Simulation summary

* Sc2SbAsSe6 in Pm: DFT (LDA) atomic volume 24.3 A^3/atom
* Pb4SeTe3 in P4/mmm, #123, -3% isotropic strain within the (110) plane: DFT-PBEsol atomic volume 30.4 A^3/atom
* L10 PtV, -1% isotropic strain within the (001) plane: DFT (r2SCAN) atomic volume 13.8 A^3/atom [expt.: unstrained PtV (P4/mmm): volume 14.08 Å³/atom (diffraction)]
* scheelite-type VYO4: PET-OMAD-S (machine-learned potential) atomic volume 11.6 A^3/atom [expt.: VYO4 (I41/amd): volume 13.28 Å³/atom (diffraction)]
* ZnMnSi in I4/mmm, #139: HSE12s (remark: doubtful) atomic volume 17.6 A^3/atom
* ZrGe in Cmcm, #63, -3% isotropic strain within the (001) plane: DFT-PBEsol atomic volume 17.7 A^3/atom
* Ga3BNSb3 in Amm2, #38: DFT-PBEsol atomic volume 20.9 A^3/atom
* Zn3Pd3ZrMg5 in Imm2, #44: SOGGA atomic volume 16.6 A^3/atom
* Co9Al2Ga in Immm: DFT-PBEsol atomic volume 11.0 A^3/atom
* CoRuTa in P63/mmc, #194, +1.5% uniaxial strain parallel to [0001]: DFT (LDA) atomic volume 13.3 A^3/atom
* NiY2Ge in Amm2, #38: DFT (r2SCAN) atomic volume 21.7 A^3/atom
* LaCN2Br in P21/m, #11: DFT-PBEsol atomic volume 16.4 A^3/atom
* Al3GaN4 in Cm, #8: DFT-PBEsol atomic volume 10.7 A^3/atom
* SiO2 in P21, #4, under 16 GPa: non-SCC DFTB (tight binding) atomic volume 9.9 A^3/atom [expt.: SiO2 (P3121) at ambient pressure: volume 12.62 Å³/atom (diffraction)]
* FeNiZn2 in P4/mmm: BLYP atomic volume 13.1 A^3/atom
* SnCdCu2Se3Te in Cm, #8, -1% isotropic strain within the (010) plane: DFT-PBEsol atomic volume 25.0 A^3/atom
* AlGa5Sb6 in C222, #21: DFT (r2SCAN) atomic volume 28.9 A^3/atom
* Al2Ga3N3As2 in R3m, #160: hybrid DFT (HSE06) atomic volume 15.1 A^3/atom
* MnPtCo2Cu2 in P4/mmm, #123: MACE-MPA-0 (machine-learned potential) atomic volume 12.8 A^3/atom
* Ti2S in P63/mmc, #194: GFN1-xTB (tight binding) atomic volume 16.8 A^3/atom [expt.: Ti2S (Pnnm): volume 14.72 Å³/atom (diffraction)]
* MgCu2GeSe4 in I-42m, -3% uniaxial strain along [001]: DFT-PBEsol atomic volume 22.1 A^3/atom
* ZrN2O6F2 in P-3m1, #164: HSE06+D3 atomic volume 12.1 A^3/atom
* TaCu2Al in P4/mmm: PET-OMat-S (machine-learned potential) atomic volume 14.0 A^3/atom
* LiBSe2 in I-42d, #122: MACE-MPA-0 (machine-learned potential) atomic volume 18.1 A^3/atom
* HfCdN2 in R-3m, #166: r²SCAN+SOC atomic volume 12.7 A^3/atom
* HgCd2MgTe4 in P-42m, #111: DFT (LDA) atomic volume 33.1 A^3/atom
* HfSn2GeO8 in Pmmm: AM05 atomic volume 11.6 A^3/atom
* Ag3Fe3O4 in R-3m, #166: hybrid DFT (HSE06) (remark: not the ground state) atomic volume 17.1 A^3/atom
* Y4Te3Se3S in C2, #5: DFT (LDA) atomic volume 27.4 A^3/atom
* MgAl2O4 spinel in Fd-3m, +2.4% uniaxial strain along [111]: MACE-MPA-0 (machine-learned potential) atomic volume 9.8 A^3/atom [expt.: unstrained MgAl2O4 (Fd-3m): volume 9.42 Å³/atom (diffraction)]
* ZrTi2S5Se in P3m1, #156: optB88-vdW atomic volume 21.0 A^3/atom
* Hf2S in P63/mmc, #194, +2.4% isotropic strain within the (10-10) plane: HSE12s+SOC atomic volume 20.0 A^3/atom